Formula, Space group, System, Method, Remark, Volume per atom [Å³/atom], experimental value
cubic Sr2MgReS6, "Fm-3m, no. 225", initially in the Fm-3m phase, DFT-PBEsol, -, 21.4, -
rhombohedral Sc2YAlO6, "R3, no. 146", -, MACE-MPA-0 (machine-learned potential), -, 11.8, -
orthorhombic ZrTiCr2Fe2, "Amm2, no. 38", -2% isotropic strain within the (010) plane, DFT-PBE, -, 13.5, -
NaCl-type ScBi, -, -, DFT-PBEsol, -, 26.4, -
tetragonal Ba3In2O6, "I4/mmm, no. 139", under uniaxial strain of +1.2% in the [001] direction, MACE-MPA-0 (machine-learned potential), -, 18.2, unstrained Ba3In2O6 (I4/mmm): volume 17.29 Å³/atom (diffraction)
TiIr2NbO8, Cmmm, -, DFT-PBE, -, 11.2, -
tetragonal Pt2CuIn, "P4/mmm, no. 123", under uniaxial strain of -2% in the [100] direction, PET-OMat-S (machine-learned potential), -, 15.8, -
monoclinic InGa4AlN6, "Cm, no. 8", under uniaxial strain of -1% in the [100] direction, DFT (LDA), -, 11.5, -
LaZn2, Imma, -, SevenNet-l3i5 (machine-learned potential), -, 22.8, volume 23.00 Å³/atom (diffraction)
orthorhombic SiSe2, -, -, DFT (LDA), -, 26.3, volume 28.25 Å³/atom (diffraction)
CuAu-ordered Ga2PAs, "P-4m2, no. 115", -, GFN1-xTB (tight binding), -, 23.2, -
orthorhombic SrTiO3, "Amm2, no. 38", -, rigid-ion Morse (force field), doubtful, 12.1, SrTiO3 (Pm-3m): volume 11.91 Å³/atom (diffraction)
monoclinic K2SnGeCl6, "Pm, no. 6", +0.75% isotropic strain within the (100) plane, DFT-PBEsol, -, 29.7, -
tetragonal La2NiSiS6, "P4/mmm, no. 123", -, DFT (r2SCAN), -, 19.2, -
orthorhombic In4Se3, "Pnnm, no. 58", +3.6% isotropic strain within the (001) plane, DFT-PBEsol, -, 28.3, -
trigonal Ti2W3CN4, "P3m1, no. 156", -1% isotropic strain within the (0001) plane, PET-MAD-S 1.6 (machine-learned potential), -, 9.9, -
tetragonal NbIrCo2, "P4/mmm, no. 123", -, MACE-MPA-0 (machine-learned potential), -, 13.2, -
orthorhombic Pb2CdWO6, "Imm2, no. 44", -, DFT-PBEsol, -, 14.7, -
Ta2SbAsO10, Pm, at 10 GPa, PET-OMAD-S (machine-learned potential), -, 12.6, -
BaNaZn2Ge2, P-6m2, -, DFT-PBE, -, 24.2, -
tetragonal BaTiO3, "P4mm, no. 99", under uniaxial strain of -0.5% in the [001] direction, rigid-ion Morse (force field), doubtful, 12.8, unstrained BaTiO3 (P4mm): volume 12.86 Å³/atom (diffraction)
rock-salt TiN, -, -, PBE+rVV10L, -, 9.5, volume 9.49 Å³/atom (diffraction)
hexagonal Li3P, -, +3% isotropic strain within the (0001) plane, DFT-PBEsol, -, 15.5, "unstrained Li3P (P63/mmc): volume 14.63 Å³/atom (167 K, diffraction)"
tetragonal Mn4SeTe3, "P4mm, no. 99", +0.5% isotropic strain within the (001) plane, rev-vdW-DF2, -, 25.0, -